Calculated properties

## ZrSiC2 (space group R3m), +2.25% uniaxial strain along [0001]
WC results
cell volume per atom: 13.3 Å³/atom

## MgZnAl4O8 (space group F-43m), +2.4% biaxial strain in the (001) plane
DFT (PBE) results
cell volume per atom: 10.0 Å³/atom

## Li₃Ag₃Sn₂ (space group R3m), -0.5% strain applied along the [11̄00] axis
DFT (PBE) results
cell volume per atom: 18.3 Å³/atom

## InVCSn (space group P3m1), pressurized to 2 GPa
DFT (PBEsol) results
cell volume per atom: 18.8 Å³/atom

## WMoGe2Si2 (space group Cm), +2% biaxial strain in the (001) plane
DFT (PBEsol) results
cell volume per atom: 14.6 Å³/atom

## InN (space group F-43m), -1.6% biaxial strain in the (001) plane
DFT (PBEsol) results
cell volume per atom: 15.3 Å³/atom
experiment: unstrained InN (P63mc): volume = 15.39 Å³/atom (diffraction)

## W₂HfSnS₈ (space group C2/m)
PET-MAD-S 1.6 (machine-learned potential) results
cell volume per atom: 21.6 Å³/atom

## ordered Sc₀.₇₅Al₀.₂₅N (space group C2/m), pressurized to 6 GPa
DFT (PBE) results
cell volume per atom: 10.5 Å³/atom

## ordered W₀.₅Mo₀.₅O₃ (space group I4/mmm)
DFT-LDA results
cell volume per atom: 13.5 Å³/atom

## Ge2AlTaO6 (space group P4/mmm)
DFT (PBEsol) results
cell volume per atom: 11.4 Å³/atom

## multilayer Ti₃C₂ MXene
DFT (PBE) results
cell volume per atom: 12.4 Å³/atom

## HgPBr (space group Cm), (001)-plane biaxial strain: -0.75%
PBE+D3(BJ) results
cell volume per atom: 28.2 Å³/atom

## MnZnOS (space group P3m1), -0.75% strain applied along the [0001] axis
SevenNet-l3i5 (machine-learned potential) results
cell volume per atom: 17.0 Å³/atom

## PtCu (space group P6̄m2)
SevenNet-l3i5 (machine-learned potential) results
cell volume per atom: 14.0 Å³/atom

## FeO (ferrous oxide) (space group Fm3̄m), +1.5% strain applied along the [111] axis
DFT (PBEsol) results
cell volume per atom: 9.6 Å³/atom
experiment: unstrained FeO (Fm-3m): volume = 10.12 Å³/atom (298 K, diffraction)

## ordered Ge₁.₅Si₁.₅C (space group P3m1)
DFT (PBEsol) results
cell volume per atom: 15.1 Å³/atom